First-principles data

When Ba3CdTa2O9 (P-3m1) is calculated with r2SCAN meta-GGA, the G-modulus is 74 GPa and the elastic modulus is 190 GPa. We ran HSE06 hybrid DFT on CsYMgTe3 (Cmcm) and found that its calculated band gap is 2.40 eV. When CaMgSiO4·H2O (Cc) is calculated with r2SCAN+rVV10, the magnetization M is 0.00 μB per atom. In the lab, K2AgSb (C2221) shows a volume of 33.97 Å³/atom (diffraction). We ran DFT (PBE) on K2AgSb (Cmcm) and found that its volume per atom is 35.2 Å^3/atom. Experiment gives HfSiTe (P4/nmm) a density of 8.47 g/cm³ (calculated from lattice parameters). We ran rev-vdW-DF2 on HfSiTe (P4/nmm) and found that its D_calc is 8.43 g/cc, its decomposition energy (negative if stable) is -29 meV/atom and its N(EF) is 0.22 per eV per atom. We ran r2SCAN meta-GGA on LaWC2 (Pnma) and found that its D_calc is 9.61 g/cc, its atomization energy per atom is 6.98 eV per atom and its N(EF) is 0.29 per eV per atom. We ran rev-vdW-DF2 on ZnSn2Cl6 (R3) and found that its enthalpy of formation is -1.18 eV per atom. In the lab, ZnI2 (I41/acd) shows a formation enthalpy of -209.12 kJ/mol, or -0.72246 eV/atom (298 K). When ZnI2 (I-42d) is calculated with r2SCAN+rVV10, the enthalpy of formation is -0.67 eV per atom. In experiments on LaMn7O12 (C2/m), the net moment is 0.2 μB/atom (a remanent moment, at a low temperature, by magnetisation measurements, on a polycrystal). When LaMn7O12 (C2/m) is calculated with r2SCAN+U, the magnetization M is 1.40 μB per atom. Experiment gives NbO2F (alloy, Pm-3m) a bulk modulus of 24.8 GPa (synchrotron X-ray diffraction in a diamond anvil cell). When NbO2F (P6/mmm) is calculated with r2SCAN meta-GGA, the B0 is 135 GPa. When Sr4Cr5O9 (Cmmm) is calculated with r2SCAN+rVV10, the G-modulus is 78 GPa and the elastic modulus is 193 GPa. When CsSnAs (P6_3mc) is calculated with HSE06 hybrid DFT, the calculated band gap is 0.68 eV. When Mn6CoZnC2 (Fm-3m) is calculated with r2SCAN meta-GGA, the volume per atom is 12.2 Å^3/atom. When ThMn2B6 (Immm) is calculated with r2SCAN meta-GGA, the D_calc is 7.97 g/cc, the atomization energy per atom is 6.06 eV per atom and the N(EF) is 0.20 per eV per atom. When LiSrNbS4 (I-4) is calculated with r2SCANh, the calculated band gap is 2.37 eV. When SnBrCl (R-3) is calculated with r2SCAN+rVV10, the volume per atom is 37.9 Å^3/atom.